First-principles data

HSE06 hybrid DFT gives orthorhombic CsHgScSe3 (Pnma, No. 62) a computed least direct gap of 2.04 eV.
HSE06 hybrid DFT predicts that tetragonal Na2CuNbS4 (P-42m, No. 111) has a computed least direct gap of 3.19 eV.
HSE06 hybrid DFT gives orthorhombic IrAsS (Pmn2_1, No. 31) a computed least direct gap of 2.32 eV.
r2SCAN meta-GGA predicts that orthorhombic Cu2SiSe3 (Cmc2_1, No. 36) (no spin) has a computed least direct gap of 0.99 eV.
HSE06 hybrid DFT predicts that HgCd3Se4 (C2/m) has a computed least direct gap of 2.23 eV.
HSE06 hybrid DFT predicts that rhombohedral FrBiF6 (R-3, No. 148) has a computed least direct gap of 5.40 eV.
HSE06 hybrid DFT gives hexagonal RbKO2 (P-62m, No. 189) a computed least direct gap of 3.82 eV, a density of 3.30 g/cm³ and an energy above competing phases of 19 meV/atom.
HSE06 hybrid DFT gives orthorhombic Cd3Te3O8Cl2 (P2_12_12, No. 18) a computed least direct gap of 3.53 eV and a computed band gap with spin-orbit coupling of 3.50 eV.
HSE06 hybrid DFT predicts that monoclinic germanium monoarsenide (C2/m, No. 12) has a computed least direct gap of 0.73 eV. When it is measured, the band gap is 0.8 eV (monoclinic layered, single crystal, 77 K, scanning tunnelling spectroscopy).
r2SCAN+rVV10 gives rhombohedral PbAl3Te4 (R-3m, No. 166) a computed least direct gap of 0.92 eV.
r2SCAN+rVV10 predicts that KLiBeF4 (C2/c) has a computed least direct gap of 6.08 eV.
HSE06 hybrid DFT gives monoclinic Na4Hf3Se14 (C2/c, No. 15) a computed least direct gap of 2.17 eV.
HSE06 hybrid DFT gives tetragonal Li2Cd3SiSb4 (I-42m, No. 121) a computed least direct gap of 0.79 eV.
HSE06 hybrid DFT gives trigonal Ga2PSCl (P3m1, No. 156) a computed least direct gap of 1.95 eV.
HSE06 hybrid DFT predicts that orthorhombic Ba2CdTe3 (Pnma, No. 62) has a computed least direct gap of 2.16 eV.
HSE06 hybrid DFT gives monoclinic LaThN2Br (C2/m, No. 12) a computed least direct gap of 2.51 eV.
HSE06 hybrid DFT gives monoclinic SnSiO4 (P2/c, No. 13) a computed least direct gap of 4.66 eV.
HSE06 hybrid DFT predicts that tetragonal TlSbS2 (thallium antimony disulfide) (P4_122, No. 91) has a computed least direct gap of 1.36 eV, a density of 5.23 g/cm³ and an energy above competing phases of 21 meV/atom. As measured, TlSbS2 (P-1) has a smallest direct gap of 1.69 eV (300 K, reflectivity). As measured, TlSbS2 (weissbergite, P-1) has a density of 5.79 g/cm³.
HSE06 hybrid DFT predicts that β-lead monoxide has a computed least direct gap of 3.16 eV. Measurements on PbO (P4/nmm) find a smallest direct gap of 2.84 eV (300 K, optical absorption).
HSE06 hybrid DFT gives orthorhombic CsBr4Cl (Pnma, No. 62) a computed least direct gap of 3.16 eV.
HSE06+D3 predicts that orthorhombic GaOCl (gallium oxide chloride) (Pca2_1, No. 29) has a computed least direct gap of 4.37 eV, a density of 3.42 g/cm³ and an energy above competing phases of 0 meV/atom.
HSE06 hybrid DFT gives tetragonal RbSb4F13 (I-4, No. 82) a computed least direct gap of 6.15 eV.
HSE06 hybrid DFT gives RbBa2SbS5 (I4/mcm) a computed least direct gap of 1.53 eV.
HSE06 hybrid DFT predicts that orthorhombic Na6YBi3 (Immm, No. 71) has a computed least direct gap of 0.25 eV.
r2SCAN meta-GGA gives rhombohedral Sr2BiNbO6 (R3, No. 146) a computed least direct gap of 3.40 eV.
HSE06 hybrid DFT gives elpasolite Cs2NaBiF6 a computed least direct gap of 6.68 eV.
HSE06 hybrid DFT gives cubic Cs2AgGaCl6 (Fm-3m, No. 225) a computed least direct gap of 2.31 eV.
r2SCAN+rVV10 predicts that orthorhombic CsLuCdSe3 (Cmcm, No. 63) has a computed least direct gap of 2.68 eV.
HSE06 hybrid DFT predicts that monoclinic NbO2F (niobium dioxide fluoride) (P2_1, No. 4) has a computed least direct gap of 3.83 eV. Experiment gives NbO2F (alloy, Pm-3m) a band gap of 3.29 eV (UV-vis diffuse reflectance).
r2SCAN+rVV10 predicts that tetragonal NaLiMg2As2 (P-4m2, No. 115) has a computed least direct gap of 1.82 eV.
HSE06 hybrid DFT predicts that rhombohedral LiAgY2S4 (R-3m, No. 166) has a computed least direct gap of 3.38 eV.
HSE06 hybrid DFT gives ZnTe4Cl4 (I-4) a computed least direct gap of 1.82 eV.